Simulation summary

Ca2MgPd2 [Immm], +2.4% biaxial strain in the (001) plane, other dimensions held | PET-OMAD-S (machine-learned potential) | E(ε) − E(0) 11.22 meV per atom | avg. in-plane stress (+ = tension) 3.222 GPa
ordered Sc0.25In0.25Al0.5N [#166], at p = 10 GPa | r²SCAN (remark: without LO-TO splitting) | maximum zone-center phonon frequency (no LO-TO splitting) 777 cm^-1
RbMgCl3 [Pm-3m], -1% biaxial strain in the (110) plane | HSE | lowest zone-centre optic mode frequency (negative when imaginary) 66.65 cm^-1
Mo2Rh [#67] | HSE | volume 14.9 Å^3/atom
YScO2S [#99] | GGA-PBEsol | electron band mass 0.80 m_0
ordered PbGe0.5Si4.5 [#156] | PET-MAD-S 1.6 (machine-learned potential) | heat of formation 0.24 eV atom⁻¹
ordered Rb0.5K0.5SbS2 [#5], under biaxial strain of +1.6% in the (001) plane | HSE | a-axis length 9.123 Å | b lattice parameter 9.901 Å | unit-cell parameter c 6.901 Å | crystallographic density Dx 3.112 g/cm³ | avg. NN distance rNN 2.646 Å | shortest center-to-vertex distance in the Rb coordination polyhedron 3.326 Å
PtPd2 [#164] | HSE12 | computed VBM–CBM gap 0.00 eV
ScNbO4 [Cmc21] | HSEsol | computed smallest valence-to-conduction band gap at the same k-point 4.560 eV [expt.: ScNbO4 (monoclinic wolframite-type, P2/c): band gap 4.8 eV (powder, UV-vis diffuse reflectance)]
NaAg3Cl3Br [#123] | AM05 | electron band mass 0.26 m_0
Ga2AlN3 [#44], under biaxial strain of +2% in the (001) plane, other dimensions fixed | PET-OMAD-S (machine-learned potential) | E(ε) − E(0) 10.90 meV per atom | avg. in-plane stress (+ = tension) 7.555 GPa
Sc2ZrPdPt2 [#15], under biaxial strain of +1% in the (001) plane | r²SCAN | mean density of states in a window of roughly ±0.4 eV centred on EF 0.484 states/eV per atom | E(ε) − E(0) 2.710 meV per atom | avg. in-plane stress (+ = tension) 2.330 GPa
TlVBr6 [#12] | rev-vdW-DF2 | computed VBM–CBM gap 0.20 eV
ordered In0.5Ga0.5P [#156], -1.5% axial strain in the [1-100] direction | HSE | computed smallest valence-to-conduction band gap at the same k-point 1.465 eV [expt.: unstrained In0.5Ga0.5P (alloy, F-43m): band gap 1.98 eV]
FeSnF6 [#148] | r²SCAN | a-axis length 5.202 Å | unit-cell parameter c 14.08 Å | crystallographic density Dx 4.357 g/cm³ | avg. NN distance rNN 1.992 Å [expt.: a = 5.27 Å (powder)]
Cu3TaS2Te2 [#35], at p = 4 GPa | mTASK | computed VBM–CBM gap 1.60 eV
SrMg2TeO6 [R-3], at 5 GPa | r2SCAN+D4 | lowest zone-centre optic mode frequency (negative when imaginary) 103.3 cm^-1 | ε∞ (isotropic average) 3.174 | n∞ (orientational average) 1.782 | birefringence n∥ − n⊥ relative to the optic axis 0.042
MgVGe [#129] | r²SCAN | volume 16.6 Å^3/atom
LiLa2CuO2S2 [P-4m2], +1.6% biaxial strain in the (100) plane, other dimensions held | r²SCAN | lowest zone-centre optic mode frequency (negative when imaginary) 58.42 cm^-1 | ε∞ (isotropic average) 5.712 | n∞ (orientational average) 2.390
8H-ZnS | HISS | computed smallest valence-to-conduction band gap at the same k-point 3.944 eV [expt.: band gap 3.83 eV (8H)]
SrLi2S2 [#164] | vdW-DF3-opt2 (remark: without LO-TO splitting) | maximum zone-center phonon frequency (no LO-TO splitting) 392 cm^-1
La2GaSn [#38] | HSE | computed VBM–CBM gap 0.00 eV
WTaRuNi [Pmmm], on the lattice of WMoRuNi | WC | net spin moment 0.00 μB per atom
rock-salt BaO [Fm-3m], +2.4% biaxial strain in the (001) plane | r²SCAN | volume 22.0 Å^3/atom
ordered Ba0.5Sr0.5SO4 [#148] | r2SCAN+D3(BJ) | low-frequency dielectric constant 8.2
ordered Cd0.75Zn0.25Se0.25Te0.75 [#160], under biaxial strain of -2.25% in the (10-10) plane | GGA-PBEsol | volume 30.3 Å^3/atom
TiSnPtS6 [#146], at p = 2 GPa | r2SCAN+D3(BJ) | lowest zone-centre optic mode frequency (negative when imaginary) -49.45 cm^-1
AuGeAs2 [C2/m] | r²SCAN | heat of formation 0.06 eV atom⁻¹
LaSnN [#129] | HISS+SOC | volume 26.3 Å^3/atom
WO3 [P-421m], -0.75% biaxial strain in the (001) plane | DFT-LDA (remark: doubtful: the cell's symmetry or starting geometry may have kept it from a lower structure) | computed smallest valence-to-conduction band gap at the same k-point 0.534 eV [expt.: unstrained WO3 (P21/c): smallest direct gap 3.5 eV (direct optical gap, photoelectrochemical)]
KLi2Bi [#166] | PET-OMAD-S+D3(BJ) (machine-learned potential) | compression modulus 17 GPa
LiAgPb2Br6 [R3] | GGA-PBEsol | heat of formation -1.02 eV atom⁻¹